{"formula": "TaPd2", "sg": "Cmcm", "xc": "HISS+SOC", "remark": "doubtful", "lowest optical-branch frequency at the BZ center (negative for an imaginary mode) [cm^-1]": 34.34}
{"formula": "TiIr7", "sg": "Fm-3m, #225", "case": "biaxially strained by -1% in the (001) plane", "xc": "HISS+SOC", "theoretical band gap E_g [eV]": 0.0}
{"formula": "La2YTl3Se6", "sg": "C2/m, #12", "xc": "r²SCAN", "theoretical band gap E_g [eV]": 1.8}
{"formula": "COTe", "sg": "R3m, #160", "xc": "HSE06+D3", "theoretical band gap E_g [eV]": 4.0}
{"formula": "RhNi", "sg": "P4/mmm", "xc": "HSE03", "theoretical band gap E_g [eV]": 0.0}
{"formula": "HfTiS6", "sg": "Pm, #6", "xc": "N12", "theoretical band gap E_g [eV]": 0.6}
{"formula": "PbF4", "sg": "I4_1/amd, #141", "xc": "SevenNet-0 (machine-learned potential)", "remark": "doubtful: it relaxed to a cell whose proportions differ from the given one's by over 8%", "average volume per atom [Å³/atom]": 15, "expt.": "PbF4 (I4/mmm): volume 14.48 Å³/atom (diffraction)"}
{"formula": "V4Au2CN", "sg": "P-3m1", "xc": "PBEsol+DMFT", "largest persistent d-electron local moment in the paramagnet [μ_B]": 0.215, "instantaneous d-shell moment (maximum over sites) [μ_B]": 1.854, "mass enhancement m*/m": 1.281}
{"formula": "ZrW3Se7Te", "sg": "P3m1, #156", "xc": "HSE06+D3(BJ)", "D(E) averaged from about 0.4 eV below to about 0.4 eV above E_F [states/eV per atom]": 0.121}
{"formula": "Al4Se3S3", "sg": "Cm, #8", "case": "+0.5% axial strain in the [001] direction", "xc": "r2SCAN+D3(BJ)", "strain energy [meV per atom]": 0.183, "uniaxial stress (tension positive) [GPa]": 0.546}
{"formula": "LiCa2PSe", "sg": "P4/mmm, #123", "case": "biaxially strained by -4.5% in the (001) plane", "xc": "HSE06", "theoretical band gap E_g [eV]": 2.1}
{"formula": "InGa2BAs4", "sg": "R3m, #160", "xc": "LDA", "remark": "doubtful: it includes the strain energy of another functional's geometry", "formation energy per atom [eV atom⁻¹]": 0.0}